Computed values

[WC] GeSiC2 (space group R3m): calculated energy band gap = 0.35 eV
[PBEsol] Cd4HgO5 (space group I4/m): formation energy per atom = -0.90 eV per atom
[MEAM (force field)] zinc-blende AlN, +0.75% uniaxial strain along [111]: total energy per atom referenced to zero strain = 0.474 meV/atom, uniaxial stress (tension positive) = 1.958 GPa
[r2SCAN+D3(BJ)] spinel Mg2SiO4 (remark: without LO-TO splitting): ω_max(Γ) = 842 1/cm [experimental value: highest zone-centre phonon = 837 cm⁻¹ (spinel, powder, micro-Raman)]
[PBEsol] LiZrPtGa (space group #216): lowest zone-center optical phonon frequency (negative if imaginary) = 157.4 1/cm, κl,avg (300 K) = 9.416 W/m-K, average κL at 300 K (isotopically pure) = 9.675 W/m-K, mean high-frequency relative permittivity = 17.61, directionally averaged long-wavelength refractive index = 4.196, linear birefringence (e-ray index minus o-ray index) = 0.000
[GFN1-xTB (tight binding)] InAl3P2As2 (space group #115), -1% uniaxial strain along [110]: total energy per atom referenced to zero strain = 0.313 meV/atom, uniaxial stress (tension positive) = -0.459 GPa
[r2SCAN] ZrTiSb (space group #129): formation energy per atom = -0.74 eV per atom
[PBEsol] NaCuSe (space group #63), at 6 GPa: average volume per atom = 18.0 Å3/atom [experimental value: NaCuSe (P4/nmm) at ambient pressure: volume = 19.11 Å³/atom (diffraction)]